Calculated properties

| Crystal | Space group | Functional | Average volume per atom [Å^3/atom] | observed |
|---|---|---|---|---|
| rhombohedral Ti5CN4 | R-3m | r2SCAN meta-GGA | 9.6 | - |
| tetragonal LiYNiF6 (lithium yttrium nickel fluoride) | P42nm | r2SCAN+U | 12.5 | - |
| tetragonal Na2MgSnS4 (sodium magnesium tin sulfide) | I-4 | r2SCAN meta-GGA | 25.6 | - |
| KAsO3 | P212121 | HSE06+D3 | 16.9 | KAsO3 (P21/c): volume 17.39 Å³/atom (300 K, diffraction) |
| Cu3TaSe3S | R3m | HSE06 hybrid DFT | 23.2 | - |
| O1-NiO2 | P-3m1 | r2SCAN+U | 10.3 | - |
| tetragonal SrIrGe3 (strontium iridium germanide) | I4mm | r2SCAN meta-GGA | 20.3 | - |
| orthorhombic Pr3RuCl3 (praseodymium ruthenium chloride) | Pnma | r2SCAN+rVV10 | 25.4 | volume 25.76 Å³/atom (293 K, diffraction) |
| orthorhombic Cu2SiTe3 | Cmc21 | r2SCAN+rVV10 | 25.6 | - |
| Ba4Ga2O7 | P21/c | r2SCAN meta-GGA | 17.5 | volume 17.47 Å³/atom (diffraction) |
| orthorhombic SrMgF4 (strontium magnesium fluoride) | Cmc21 | r2SCAN meta-GGA | 13.3 | SrMgF4 (P21): volume 13.20 Å³/atom (150 K, diffraction) |
| orthorhombic MgSn2O5 (magnesium tin oxide) | Cmcm | HSE06+D3 | 12.7 | - |
| rhombohedral CoNiSi4 (cobalt nickel silicide) | R-3m | GGA-PBEsol | 12.6 | - |
| La4GeP2 | I-42d | r2SCAN+rVV10 | 27.0 | - |
| ScIrGe | Pnma | r2SCAN meta-GGA | 16.7 | - |
| gamma-LiFeO2 | I41/amd | r2SCAN meta-GGA | 8.9 | - |
| triclinic Gd3CuO6 (gadolinium copper oxide) | P-1 | HSE06 hybrid DFT | 13.4 | - |
| rhombohedral GeSiTe3 | R3 | rev-vdW-DF2 | 32.8 | - |
| monoclinic PbTi3O7 (lead titanium oxide) | P21/m | HSE06 hybrid DFT | 12.1 | - |
| Zr3SnO | Cmcm | r2SCAN meta-GGA | 18.2 | - |
| triclinic CaBr4 (calcium bromide) | P-1 | r2SCAN meta-GGA | 32.0 | - |
| tetragonal SiS2 | I-42d | r2SCAN meta-GGA | 22.4 | volume 21.34 Å³/atom (diffraction) |
| monoclinic YSb3S6 | P21/m | r2SCAN+rVV10 | 24.4 | - |
| cubic TmS (thulium sulfide) | Fm-3m | r2SCAN meta-GGA | 19.8 | - |